DFT results

With HSE06 hybrid DFT, we obtain for the (10-11) surface of Mo3N2 (R-3c) (4.2 Å film) a computed Eg of 0.0 eV.

With DFT (PBEsol), we obtain for a (001) slab of Ta2Pt4Ni3 (C2/m, No. 12) (22.6 Å film) a computed Eg of 0.0 eV.

Calculations on NaMg2AlS4 (I-42m, No. 121) with HSE06 hybrid DFT yield a computed Eg of 4.5 eV.

With HISS, we obtain for ordered CaAl3.5Ga0.5 (C222, No. 21) a computed Eg of 0.0 eV.

With HSE12s, we obtain for Ba2Ir2BGe2 (C2/m, No. 12) a computed Eg of 0.0 eV.

Calculations on a slab cut parallel to the (010) plane of ordered Mg0.2Cd0.2Zn0.6Te (about 9 Å thick (on the ordered crystal's own axes), with Se for the outermost Te) with HSE06 hybrid DFT yield a computed Eg of 2.5 eV.

Calculations on a (10-10) slab of alpha-UO3 (P-3m1, No. 164) (16.3 Å film) with r2SCAN+D3(BJ) yield a computed Eg of 1.9 eV. Measurements on UO3 (P-3m1) find a band gap of 2.26 eV (film, UV-vis spectroscopy).

With HSEsol+SOC, we obtain for a (110) slab of LaYRuCu (F-43m, No. 216) (7.3 Å film) a computed Eg of 0.0 eV.